compound & space group & case & functional & theoretical band gap [eV] & observed \\
\hline
LiCl2 (1 0 0) & #2 & 10.5 Å film & HISS & 5.08 & - \\
RhMg2 & #189 & - & rev-vdW-DF2 & 0.00 & - \\
NbRuP & Pnma & (001) surface, 3.6 Å film & HSEsol & 0.00 & - \\
LuCsTe2 (11-20) & #194 & 11.0 Å film & MS1 & 1.74 & - \\
Ni8Pt2FeMn & #12 & - & HSE06 & 0.00 & - \\
ZnCdMgTe3 (1 0 0) & #44 & 8.9 Å film & HSE06 & 2.57 & - \\
Zr2PdAl & P4/mmm & - & HSE06 & 0.00 & - \\
MnV2Ti2 & #69 & - & HISS & 0.00 & - \\
CuMn2As2O8 (0 0 1) & #2 & 12.3 Å film & HSE06 & 2.51 & - \\
CoRuMgSi (1 1 0) & #216 & 8.2 Å film & HSE06 & 0.00 & - \\
AlCrTi4N2 & #187 & - & HSE06 & 0.00 & - \\
AcCsS2 (11-20) & #166 & 8.9 Å film & HSEsol & 3.20 & - \\
Hf2Zr3C5 & C2/m & (100) surface, 14.2 Å film & HSE06 & 0.00 & - \\
BaAl2S4 & - & (100) film, about 8 Å thick (on the ordered crystal's own axes), with Te for the outermost S & r2SCAN & 2.93 & - \\
HgBa2P2 & #36 & - & WC & 0.28 & - \\
delafossite GaCuO2 & - & - & vdW-DF2 & 1.13 & band gap = 2.55 eV (powder, optical absorption) \\